Computed values

We ran N12-SX on H$_{2}$RbSn in No. 5 (at the lattice parameters of RbGeH$_{2}$) and found that its calculated minimum direct energy gap is 2.757 eV.
When Pt$_{2}$Si (diplatinum silicide) in No. 139 (uniaxial [001] strain of +2%) is calculated with DFT (PBEsol), the lowest zone-center optical phonon frequency (negative if imaginary) is 125.0 1/cm, the basal-plane ρ$_{e}$-ph at 300 K is 4.721 μΩ·cm, the phonon contribution to the c-axis resistivity at 300 K is 3.404 μΩ·cm, the EPC constant λ is 0.243 and the electron mean free path (EMFP) at 300 K is 34.34 nm. Experimentally, Pt2Si (I4/mmm) has a resistivity of 35.2 μΩ cm (film, 295 K, four-point probe).
We ran DFT (PBEsol) on AlIr$_{2}$Mo in No. 123 (remark: without LO-TO splitting) and found that its ω$_{max}$(Γ) is 372 1/cm.
We ran PET-OMat-S (machine-learned potential) on MgSr$_{2}$Zn in No. 123 (+2.25% shear deformation between [100] and [001]) and found that its strain energy is 1.020 meV per atom and its τ is 0.430 GPa.
We ran r2SCAN+SOC on AsCu$_{2}$PPt$_{2}$S$_{4}$ in No. 8 and found that its N(E) within ~0.2 eV of E$_{F}$ is 0.045 states/eV per atom.
When HRhS$_{2}$ in No. 31 ((010) in-plane biaxial strain of +1%) is calculated with HSE06+D3, the d$_{max}$ from Rh to its first coordination shell is 2.391 Å and the (010) out-of-plane strain is -1.128 %.
When HfRhScZn in No. 99 is calculated with AM05, the formation energy from the elements is -0.6 eV atom⁻¹.
We ran r2SCAN+D3(BJ) on BiSb$_{3}$Te$_{6}$ in No. 6 and found that its average volume per atom is 33 Å3/atom.
When As$_{5}$P$_{3}$Ta$_{4}$ in No. 1 is calculated with DFT (PBEsol), the average volume per atom is 17 Å3/atom.
When Si$_{3}$Ti$_{2}$V in No. 38 (at 8 GPa) is calculated with r2SCAN meta-GGA, the N(E) within ~0.2 eV of E$_{F}$ is 0.527 states/eV per atom.
We ran r2SCAN meta-GGA on Ba2AgAuSb2 in Pc (+1% uniaxial strain along [100]) and found that its lattice constant a is 6.827 Å, its b lattice parameter is 6.737 Å, its c-axis lattice parameter is 8.978 Å, its mass density is 7.155 g/cm3, its mean nearest-neighbour (NN) spacing is 3.051 Å and its shortest Sb nearest-neighbour distance is 2.758 Å.
We ran DD-RSH-CAM on MgO$_{4}$Y$_{2}$ in No. 74 and found that its calculated band gap is 6.6 eV.
We ran AM05 on HgSSeZn in No. 156 ((0001) in-plane biaxial strain of +2%) and found that its strain energy is 5.256 meV per atom and its mean in-plane stress σ$_{∥}$ (positive = tensile) is 1.756 GPa.
When Co$_{2}$NbSi$_{2}$ in No. 139 is calculated with BLYP, the N(E) within ~0.2 eV of E$_{F}$ is 0.495 states/eV per atom.
When Au$_{3}$InSb$_{2}$ in No. 139 (+5.4% shear deformation between [100] and [001]) is calculated with HSE06 hybrid DFT, the N(E) within ~0.2 eV of E$_{F}$ is 0.318 states/eV per atom.
We ran DFT-LDA on AgBiOTe in No. 129 and found that its N(E) within ~0.2 eV of E$_{F}$ is 0.067 states/eV per atom.
When Be$_{2}$CuGaS$_{4}$ in No. 121 is calculated with DFT (PBEsol), the bulk elastic modulus is 93 GPa.
When AsLaMn in No. 129 is calculated with HSE06+D3(BJ) (remark: doubtful: it includes the strain energy of another functional's geometry), the formation energy from the elements is -0.9 eV atom⁻¹.
We ran r2SCAN+SOC on Mo$_{4}$NbTi in No. 156 (remark: doubtful: the average over energy may be far from the value at the Fermi level itself, and can even change the other way) and found that its N(E) within ~0.2 eV of E$_{F}$ is 0.769 states/eV per atom.
When SnGe2Sb2Te6 in R3m (at 6 GPa) is calculated with HSE06 hybrid DFT, the N(E) within ~0.4 eV of E$_{F}$ is 0.203 states/eV per atom.
When Ga5As4P in Imm2 is calculated with GLLB-SC, the calculated band gap is 1.3 eV. When GaP0.2As0.8 (alloy, F-43m) is measured, the band gap is 1.67 eV (polycrystal, 1e+17 carriers per cm³, 300 K, direct, electroreflectance).
We ran rVV10 on MoS$_{2}$Se$_{6}$W$_{3}$ in No. 156 and found that its lowest zone-center optical phonon frequency (negative if imaginary) is 15.47 1/cm.
When C$_{4}$TaWZr$_{2}$ in No. 25 is calculated with r2SCAN-L, the formation energy from the elements is -0.2 eV atom⁻¹.
We ran HSE06 hybrid DFT on Ni2GeO4 in Fd-3m (at 8 GPa) and found that its average volume per atom is 10 Å3/atom.